Computed values

GGA-PBE gives Cu10ScSr [P6/mmm] (uniaxially strained by +3% along [0001]) a volume of 15 Å³/atom.
WC predicts that wurtzite InAs (remark: doubtful) has an elastic constant C44 of 19.72 GPa, a Poisson's ratio (Hill average) of 0.317, a Vickers hardness (empirical estimate) of 3.488 GPa, a longitudinal speed of sound in a polycrystal of 3.968 km/s, a transverse speed of sound in a polycrystal of 2.054 km/s and an elastic Debye temperature of 223.4 K. Experimentally, InAs (F-43m) has a Poisson's ratio of 0.282 (isotropic average of measured elastic constants), a longitudinal speed of sound of 4.35 km/s and a transverse speed of sound of 2.35 km/s. Experimentally, InAs (sphalerite, F-43m) has a Debye temperature of 249 K. Experimentally, InAs (zinc blende, F-43m) has a microindentation hardness of 330 kgf/mm² (20 g load, PMT-3 microhardness tester).
GGA-PBEsol gives Co3IrGeSi3 [R3] (at 10 gigapascals) a lattice constant a of 6.291 Å, a lattice constant c of 7.827 Å, a density of 9.764 g/cm³, a mean distance to the nearest neighbour of 2.326 Å, a shortest distance from Co to its first shell of neighbours of 2.316 Å and a longest distance from Co to its first shell of neighbours of 2.786 Å.
PBE+D3(BJ) gives AlSb (remark: without LO-TO splitting) a top optical phonon of 320 cm-1. Experiment gives it a highest zone-centre phonon of 319 cm⁻¹ (infrared reststrahlen reflectivity).